## wurtzite CdTe (P63mc)
r²SCAN+rVV10 results
polycrystalline shear modulus in the Voigt-Reuss-Hill approximation: 13.17 GPa
VRH Young's modulus: 35.78 GPa
elastic stiffness coefficient c11: 60.48 GPa
elastic stiffness coefficient c12: 35.47 GPa
elastic stiffness coefficient c13: 28.84 GPa
lab value: CdTe (F-43m): shear modulus = 14 GPa (polycrystal, 298 K), Young's modulus = 38 GPa (polycrystal, 298 K)

## tetragonal Ni9ZnSb2 (I4/mmm, #139), I4/mmm site ordering, fraction of unlike pairs = 56%
DFT-r2SCAN results
volume per atom: 12.0 Å^3/atom

## tetragonal Au2CuPbSe4 (I-42m, #121)
DFT-PBEsol results
softest optical mode frequency at q = 0 (negative if unstable): 31.92 1/cm

## tetragonal U2RhIn8 (P4/mmm, #123)
DFT-HSE06 results
remark: not the ground state; doubtful: it includes the strain energy of another functional's geometry
formation enthalpy: -0.48 eV atom⁻¹

## hexagonal TiPdGe (P-62m, #189), under uniaxial strain of +1.6% in the [0001] direction
HSE12s results
volume per atom: 15.4 Å^3/atom
lab value: unstrained TiPdGe (P-62m): volume = 15.52 Å³/atom (293 K, diffraction)

## tetragonal ScPt2Ni (I4/mmm, #139)
rev-vdW-DF2 results
magnetization M: 0.13 Bohr magnetons per atom

## K2SrCdSb2 (P-4m2)
DFT (LDA) results
remark: doubtful
hole effective mass (harmonic mean over directions): 0.262 m_0

## orthorhombic silver indium telluride (Amm2, #38)
DFT-HSE06 results
remark: doubtful: it includes the strain energy of another functional's geometry
formation enthalpy: -0.34 eV atom⁻¹
lab value: AgInTe2 (I-42d): formation enthalpy = -123 kJ/mol

## tetragonal NbNi8 (I4/mmm, #139), ε_biax = -0.75% in the (100) plane
DFT-PBEsol results
magnetization M: 0.07 Bohr magnetons per atom

## cubic CoSn (Pm-3m, #221)
vdW-DF-cx results
average DOS within approximately ±0.2 eV of the Fermi level: 1.019 states/eV per atom
average electron speed at the Fermi level: 2.385 10⁵ m/s
DOS spin polarization near EF: -59.56 %
largest single-site spin moment (m_max): 0.588 Bohr magnetons

## orthorhombic Sr2Si3 (Cmcm, #63)
PET-OMat-S (machine-learned potential) results
volume per atom: 24.8 Å^3/atom

## tetragonal Pd5Ag2S (I4mm, #107)
HSE03+SOC results
average DOS within approximately ±0.2 eV of the Fermi level: 0.256 states/eV per atom

## monoclinic Mg2Cd3ZnS6 (P2/m, #10), ε = -3% along [001], all other strain components zero
DFT-r2SCAN results
strain energy Es: 6.253 meV atom⁻¹
uniaxial stress (tension positive): -2.981 GPa

## orthorhombic VAsSiO (Pmma, #51)
PET-OMat-S (machine-learned potential) results
remark: without LO-TO splitting
highest-frequency Γ mode without LO–TO splitting: 466 1/cm

## hexagonal Ba2TlPCl2 (P-6m2, #187), ε = -2.25% along [1-100], all other strain components zero
DFT-PBEsol results
softest optical mode frequency at q = 0 (negative if unstable): 28.41 1/cm

## monoclinic Cs2CdSnTeSe3 (Cm, #8), lattice fixed to that of Cs2ZnSnTeSe3
DFT-PBEsol results
hole effective mass (harmonic mean over directions): 0.522 m_0

## Sc2Y2GaSb5 (R-3m)
PET-OMAD-S (machine-learned potential) results
remark: without LO-TO splitting
highest-frequency Γ mode without LO–TO splitting: 204 1/cm

## NbSeTe, atomically thin sheet, lattice fixed to that of MoSeTe
DFT-PBEsol results
average DOS within approximately ±0.2 eV of the Fermi level: 1.508 states/eV per atom

## cubic SrMn7O12 (Im-3, #204), ε_biax = -3% in the (001) plane
DFT-r2SCAN results
crystallographic density Dx: 5.605 g cm⁻³
average nearest-neighbour interatomic distance: 1.951 Å
distance from strontium to the closest atom in its first coordination shell: 2.598 Å
maximum distance from Sr to its first-shell neighbors: 2.714 Å
strain along the (001) plane normal: 3.102 %

## tetragonal Mg2AgAlSe4 (I-42m, #121)
DFT-PBEsol results
a-axis length: 5.942 Å
cell length c: 11.38 Å
crystallographic density Dx: 4.129 g cm⁻³
average nearest-neighbour interatomic distance: 2.469 Å

## orthorhombic calcium magnesium oxide (Pmmn, #59)
PBEsol+U results
hole effective mass (harmonic mean over directions): 0.879 m_0

## YPd2In3 (P6/mmm)
PET-OMAD-S (machine-learned potential) results
polycrystalline shear modulus in the Voigt-Reuss-Hill approximation: 44.09 GPa
VRH Young's modulus: 115.1 GPa
elastic stiffness coefficient c11: 141.9 GPa
elastic stiffness coefficient c12: 67.94 GPa
elastic stiffness coefficient c13: 71.84 GPa
elastic stiffness coefficient c33: 189.2 GPa

## orthorhombic BaLuCuTe3 (Cmcm, #63)
PET-OMAD-S (machine-learned potential) results
polycrystalline shear modulus in the Voigt-Reuss-Hill approximation: 17.69 GPa
VRH Young's modulus: 45.72 GPa
VRH Poisson's ratio: 0.292
longitudinal wave velocity of the polycrystalline aggregate: 2.907 km s⁻¹
transverse acoustic velocity vT in polycrystalline form: 1.576 km s⁻¹
Debye temperature from elastic constants: 169.5 K

## trigonal nickel disulfide (P-3m1, #164)
DFT-r2SCAN results
average DOS within approximately ±0.2 eV of the Fermi level: 0.404 states/eV per atom
average electron speed at the Fermi level: 4.176 10⁵ m/s

## tetragonal Ti2NbMn3 (P4/mmm, #123), under uniaxial strain of -0.75% in the [001] direction
MS-B86bl results
remark: doubtful: the k-mesh, or the interpolation on it, may be too coarse
average DOS within approximately ±0.2 eV of the Fermi level: 0.965 states/eV per atom

## orthorhombic NiCu3Ru5 (Imm2, #44)
DFT (LDA) results
average DOS within approximately ±0.2 eV of the Fermi level: 0.958 states/eV per atom

## trigonal Ti5Cu7 (P-3m1, #164)
SevenNet-l3i5 (machine-learned potential) results
softest optical mode frequency at q = 0 (negative if unstable): 50.89 1/cm

## tetragonal CaP2S4 (I4/m, #87), lattice fixed to that of CaB2S4
DFT-r2SCAN results
average DOS within approximately ±0.2 eV of the Fermi level: 0.310 states/eV per atom

## α-nickel molybdate (C2/m, #12)
B3PW91 results
largest single-site spin moment (m_max): 1.700 Bohr magnetons
lab value: ordered moment = 1.45 μB (for Ni, 1.5 K, neutron powder diffraction)

## rhombohedral ordered Sn1.5Si1.5C4 (R3m, #160)
MACE-MPA-0 (machine-learned potential) results
elastic stiffness coefficient c44: 67.84 GPa
VRH Poisson's ratio: 0.328
empirical Vickers hardness estimate: 10.11 GPa
longitudinal wave velocity of the polycrystalline aggregate: 7.098 km s⁻¹
transverse acoustic velocity vT in polycrystalline form: 3.595 km s⁻¹
Debye temperature from elastic constants: 520.0 K

## HfZr2PtAu2Al3 (Amm2)
DFT-r2SCAN results
calculated energy gap: 0.00 eV

## tetragonal Ti2NbGe2 (P4/mbm, #127)
rev-vdW-DF2 results
average DOS within approximately ±0.2 eV of the Fermi level: 0.519 states/eV per atom